DFT results

According to SevenNet-0 (machine-learned potential), MnPtCu2 (I4/mmm, tetragonal) has a volume of 13.6 Å^3/atom.

Measurements on unstrained CsPbBr3 (Pnma) find a volume of 39.66 Å³/atom (293 K, diffraction). According to MACE-MPA-0+D3(BJ) (machine-learned potential), cesium lead tribromide (R-3c, rhombohedral) (+1.5% biaxial strain in the (0001) plane) has a volume of 41.2 Å^3/atom.

At the MACE-MPA-0 (machine-learned potential) level, SrCuSn3 (I4mm, tetragonal) shows a volume of 26.6 Å^3/atom.

According to r²SCAN, Li2MgSiSe3S (P1, triclinic) has a volume of 22.9 Å^3/atom.

According to DFT-LDA, LaAlSeS (Pm, monoclinic) (-1.6% biaxial strain in the (001) plane) has a volume of 22.1 Å^3/atom.

At the MS0 level, Pt2Rh (P-3m1, trigonal) shows a volume of 14.3 Å^3/atom.

At the HISS level, Ti2Rh6B (Fm-3m, cubic) shows a volume of 13.0 Å^3/atom.

According to optB88-vdW, ScInSSe (R3m) has a volume of 24.7 Å^3/atom.